First-principles data

* MgMn intermetallic in Pm-3m, No. 221: GGA-PBEsol (remark: not the ground state) magnetic moment 1.7 μB/atom
* CoRu intermetallic in R-3m, No. 166: GGA-PBE (remark: not the ground state) calculated band gap 0.0 eV
* Ag2Cu2PF in P4mm, No. 99, at p = 20 GPa: GGA-PBEsol density of states within about 0.2 eV of the Fermi energy 0.255 states/eV per atom
* LiRhSc2 in Fm-3m: r²SCAN ρ_calc 4.734 g/cc, average nearest-neighbor distance ⟨dNN⟩ 2.834 angstrom, a 6.544 angstrom, avg. NN distance at the Sc site (8 neighbors) 2.834 angstrom
* Ga3Al3N4As2 in Pmm2, No. 25, -1% uniaxial deformation along [010]: PET-MAD-S 1.6 (machine-learned potential) energy relative to the unstrained structure 0.619 meV per atom, applied uniaxial stress (σ > 0 for tension) -1.377 GPa
* VPbPCl, sheet: GGA-PBE (remark: doubtful) vacuum work function 3.8 eV
* In2PtBi2 in C2/c, +1.2% biaxial strain in the (001) plane: PET-OMat-S (machine-learned potential) V/N 27 Å3/atom
* sodium copper hafnium nitride (NaCuHfN2) in P-4m2, No. 115: PET-MAD-S 1.6 (machine-learned potential) elastic modulus C44 7.01 GPa, VRH Poisson's ratio 0.329, aggregate compressional wave velocity VP 4.185 km/s, polycrystalline transverse sound velocity 2.112 km/s, elastic Debye temperature θD 282.6 K
* wurtzite cadmium(II) telluride in P63mc, No. 186, +1% biaxial strain parallel to (0001): SevenNet-0 (machine-learned potential) (remark: without LO-TO splitting) top zone-centre optical mode 127 cm⁻¹ [experimental value: unstrained CdTe (F-43m): highest zone-centre phonon 141 cm⁻¹ (Raman scattering)]
* hafnium(IV) oxide (HfO2), sheet: GGA-PBE E_vac − E_CBM 3.0 eV
* chromium manganese antimonide (CrMnSb2) in Pnnm, No. 58: SevenNet-l3i5 (machine-learned potential) V/N 20 Å3/atom
* hafnium titanium vanadium oxide (HfTi2VO8) in Cm, No. 8, +3% biaxial strain parallel to (001): GGA-PBE V/N 13 Å3/atom